[DFT-PBE] HfZrNbNiSi₄ (P1), (2+2) SL: electronic DOS in a window of about ±0.4 eV centered on the Fermi energy = 0.454 states/eV per atom
[r2SCAN+rVV10] SrGaSi (Pmma), (1+1) SL (remark: doubtful: it includes the strain energy of another functional's geometry): formation energy = -0.5 eV per atom
[DFT-PBEsol] Be8Cu2MgCd (P-4m2), 2 + 2 superlattice: calculated band gap = 0.0 eV
[DFT-PBEsol] 4H-ZnS: hole effective mass (harmonic mean over directions) = 0.390 m_0; vs experiment: ZnS (phase not stated): hole mass = 0.58 m_e (300 K, zincblende and wurtzite not distinguished)
[rev-vdW-DF2] Ge₂SbBiSe₅, ultrathin sheet, bilayer, parallel stacking, Se over Se (remark: doubtful): EA = 4.9 eV
[DFT-PBEsol] alpha-Zr (P6₃/mmc): electronic DOS in a window of about ±0.4 eV centered on the Fermi energy = 1.136 states/eV per atom
[PBE+D3(BJ)] MoSSe, ultrathin sheet, two monolayers stacked with a 180° twist, sulfur over hollow sites (remark: doubtful): EA = 3.6 eV
[DFT-PBEsol] Cd₂Mg₂SeTe₃ (Pmm2): electron band mass = 0.11 m_0
[DFT (LDA)] matlockite-type BaFBr: calculated band gap = 4.6 eV; vs experiment: optical gap = 7.6 eV (excitation spectrum threshold)
[DFT-r2SCAN] Ga3AlAs4 (Amm2): calculated density = 4.883 g/cm³, mean nearest-neighbor separation = 2.453 Å, cell length a = 4.011 Å, b lattice parameter = 8.025 Å, lattice parameter c = 11.32 Å, average distance d_avg from As to the 4 nearest atoms = 2.455 Å
[PET-MAD-S 1.6 (machine-learned potential)] Cd3ZnS2Te2 (Pm): bulk elastic modulus = 47 GPa
[GLLB-SC] HfZrSn₂S₄Se₄ (P3m1), (1+1) SL: hole effective mass (harmonic mean over directions) = 0.658 m_0
[RPBE] ZrTaMo (Cmmm), 1 + 1 superlattice: electronic DOS in a window of about ±0.4 eV centered on the Fermi energy = 1.150 states/eV per atom
[DFT-PBEsol] anti-K2NiF4-type Ca₄P₂O: electron band mass = 0.28 m_0
[DFT (LDA)] L21 Ni₂MnIn (remark: doubtful: it includes the strain energy of another functional's geometry): formation energy = 0.0 eV per atom; vs experiment: formation enthalpy = -97.99 kJ/mol (298 K, direct reaction calorimetry)
[PBE0@PBE] anti-Ruddlesden–Popper Ca4As2O (I4/mmm): calculated band gap = 2.7 eV
[DFT-r2SCAN] Ru₄Zn₂SnGe (P4/mmm), (1+1) SL: calculated band gap = 0.0 eV
[HSE06@PBE] PtSe₂, ultrathin sheet, bilayer, 0° twist, Se over deeper-lying Se: EA = 4.5 eV
[DFT-PBE] rock-salt MgSe (Fm3̄m): cell length a = 5.504 Å, calculated density = 4.114 g/cm³, mean nearest-neighbor separation = 2.752 Å, average distance d_avg from Se to the 6 nearest atoms = 2.752 Å; vs experiment: a = 5.451 Å (NaCl type), density = 4.21 g/cm³ (rock salt)
[PBE+D4] InSe, ultrathin sheet: formation energy = -0.4 eV per atom
[PBE+D3(BJ)] ScSbSeTe₂, ultrathin sheet, two monolayers stacked with a 180° twist, tellurium above selenium (remark: doubtful: the gap is so narrow that the bands may be crossed or inverted): calculated lowest direct bandgap = 0.102 eV
[PBE+D3(BJ)] MoSTe, ultrathin sheet, parallel-stacked bilayer, Te on top of Mo: cell length a = 3.321 Å, mean nearest-neighbor separation = 2.516 Å, vertical distance between the top and bottom atoms = 9.866 Å, interlayer separation d (center to center) = 6.481 Å
[DFT (LDA)] PbGeSe₂Te, ultrathin sheet, parallel-stacked bilayer, Se on top of Te: electronic DOS in a window of about ±0.2 eV centered on the Fermi energy = 0.714 states/eV per atom
[PBE+D3] BiSbTe₃, ultrathin sheet, bilayer, parallel stacking, Te over Te (remark: doubtful): ionization energy = 5.0 eV